- monoclinic thallium gallium diselenide: MS2 volume 28.1 Å³/atom; vs experimental value: volume = 28.00 Å³/atom (diffraction)
- stibnite Sb2S3 [Pnma]: r2SCANh Debye temperature 195 K; vs experimental value: Debye temperature = 310 K (orthorhombic)
- KNbO3 [Pm-3m]: B3LYP calculated least direct gap 3.85 eV
- monoclinic Ga4SnS7 [Pc, #7], at the r²SCAN equilibrium geometry: HSE06 with spin-orbit coupling calculated band gap 3.24 eV; vs experimental value: band gap = 3.1 eV (monoclinic)
- orthorhombic praseodymium scandate: DFT (PBEsol) electronic permittivity 5.00
- orthorhombic cesium sulfate: r2SCAN+rVV10 volume 19.6 Å³/atom; vs experimental value: volume = 20.13 Å³/atom (diffraction)
- rocksalt silver chloride [Fm-3m, #225]: B3LYP volume 23.4 Å³/atom; vs experimental value: volume = 21.33 Å³/atom (diffraction)
- 2-manganese tetraphosphide: vdW-DF-cx net moment 0.00 μB/atom